Computed values

Calculations on ordered K0.5Na0.5AsTeO6 (space group P-3) with r2SCAN+rVV10 yield a formation energy per atom of -1.5 eV atom⁻¹.
With the Bethe-Salpeter equation (on r2SCAN's bands), we obtain for sodium oxalate (space group P-1) a Bethe-Salpeter binding energy Eb of the first singlet exciton of 3.784 eV, an energy of the first bright exciton relative to the lowest singlet exciton of 2571 meV, an energy spacing from the lowest singlet exciton (S1) to the first nondark one of 151 meV, a first bright exciton's total oscillator strength of 0.14 per nm³, a lowest bright exciton oscillator strength for optimally polarised light of 0.4 per nm³ and an E(S1) − E(T1) of 447.2 meV.
With PBE, we obtain for CrFeB2 (space group I4_1md) a formation energy per atom of -0.4 eV atom⁻¹.
Calculations on Y2Mn2O5 (space group C2/m) with r2SCAN+U yield a crystal density of 4.96 g/cm^3 and an energy relative to the most stable decomposition products of 97 meV per atom.
Calculations on potassium auride (space group Pm-3m) with PBE yield a net spin moment of 0.0 Bohr magnetons per atom.
Calculations on FrCu2VS4 (space group Ama2) with r2SCAN+rVV10 yield a crystal density of 4.59 g/cm^3.
With PBE, we obtain for emplectite (BiCuS2) a theoretical smallest direct band-gap energy Eg,dir of 0.63 eV. Experiment gives it a band gap of 1.65 eV (approximate value).
With r2SCAN, we obtain for Cu2MgO4 (space group Fd-3m) a formation energy per atom of -1.3 eV atom⁻¹.
Calculations on TiWNi2B2 (space group Pmn21) with r2SCAN yield an average volume per atom of 10 A^3/atom.
With r2SCAN+rVV10, we obtain for RbSrCaCl5 (space group Fmmm) a net spin moment of 0.0 Bohr magnetons per atom.
With PBE, we obtain for Mg(HCO2)2 (space group I-42d) a formation energy per atom of -1.3 eV atom⁻¹.
Calculations on Ni3V3S8 (space group Cm) with r2SCAN (remark: the magnetic order is undecided) yield a maximum atomic magnetic moment μ_max of 1.50 μ_B, a magnetization of 0.16 T and a magnitude of the spin polarisation of the Fermi-level density of states of 98 %.
Calculations on K3Fe3Cl13 (space group P2) with r2SCAN+rVV10 yield a crystal density of 2.35 g/cm^3, an energy relative to the most stable decomposition products of 56 meV per atom and an energy of cohesion of 3.28 eV atom⁻¹.
Calculations on W2ReB (space group Pnma) with r2SCAN yield a formation energy per atom of -0.1 eV atom⁻¹.
Calculations on perovskite KNiF3 (space group Pm-3m) with HSE06 yield a theoretical smallest direct band-gap energy Eg,dir of 6.19 eV, a crystal density of 3.93 g/cm^3 and an energy relative to the most stable decomposition products of -17 meV per atom. Measurements on it find a band gap of 6.2 eV (cubic perovskite, approximate value) and a density of 3.986 g/cm³ (cubic perovskite, 298 K, X-ray density).
With r2SCAN, we obtain for NaLi2AlH6 (space group C2/c) a theoretical smallest direct band-gap energy Eg,dir of 3.66 eV.
Calculations on rocksalt lanthanum nitride (space group Fm-3m) with PBE yield a formation energy per atom of -1.3 eV atom⁻¹. In experiments on LaN (Fm-3m), the formation enthalpy is -72 kcal/mol (NaCl type).
Calculations on RbLiLu2O4 (space group R3m) with r2SCANh yield an average volume per atom of 14 A^3/atom.
Calculations on CuNiF6 (space group P2_1/c) with r2SCAN+U yield a formation energy per atom of -1.7 eV atom⁻¹.
With r2SCAN, we obtain for HoAu3 (space group Pmmn) a shear modulus of elasticity of 32 GPa and a Young's modulus E of 87 GPa.
Calculations on Na2NiFeO4 (space group Pc) with r2SCAN+U yield an average volume per atom of 10 A^3/atom.
Calculations on La2ThFeSb6 (space group C222) with the learned potential PET-OMATPES, at its own relaxed structure and not DFT's yield a MLIP-relaxed volume of 29.00 A^3/atom, a MLIP formation energy (MLIP-relaxed structures) of -0.846 eV atom⁻¹ and a ML-potential decomposition energy (negative if stable, all structures relaxed with the same potential) of 65 meV per atom.
With HSE06, we obtain for LiVN2 (space group P4/nmm) a theoretical smallest direct band-gap energy Eg,dir of 0.80 eV and a crystal density of 3.29 g/cm^3.
With r2SCAN+U, we obtain for cotunnite-type uranium dioxide a crystal density of 11.74 g/cm^3 and an energy relative to the most stable decomposition products of 113 meV per atom. Experiment gives UO2 (face-centred cubic, Fm-3m) a density of 10.96 g/cm³.
Calculations on ZnMnSi2O6 (space group C2/c) with r2SCAN+U yield a formation energy per atom of -2.6 eV atom⁻¹.
With PBEsol+DMFT at 600 K, we obtain for Na2FeO3 (space group C2/m) (double counting: following, kelvin: 600) a proportion of states on the magnetic ions at that gap's poorer edge of 42 %.
Calculations on LiMn2FeO4 (space group Pmn2_1) with r2SCAN yield a crystal density of 4.14 g/cm^3, an energy relative to the most stable decomposition products of 10 meV per atom and an energy of cohesion of 4.94 eV atom⁻¹.
Calculations on ordered SmMg3.25Cd0.75Ni (space group Amm2) with r2SCAN yield a formation energy per atom of -0.2 eV atom⁻¹.
With HSE06, we obtain for TiBAsO6 (space group P-1) a theoretical electronic band gap of 5.1 eV.
Calculations on inverse trirutile V2WO6 with r2SCAN+rVV10 yield a maximum atomic magnetic moment μ_max of 1.41 μ_B, a magnetization of 0.00 T and a FM stabilisation energy against the most favourable competing order of -24 meV per magnetic atom. As measured, V2WO6 (P42/mnm) has an ordered moment of 0.9 μB (for V, neutron powder diffraction).
With PBE, we obtain for rocksalt rhodium monohydride a net spin moment of 0.2 Bohr magnetons per atom.
Calculations on Ti4CrMn6Fe (space group R-3m) with r2SCAN yield a crystal density of 6.27 g/cm^3, an energy relative to the most stable decomposition products of 43 meV per atom, an energy of cohesion of 3.95 eV atom⁻¹ and a N(EF) of 0.60 per eV per atom.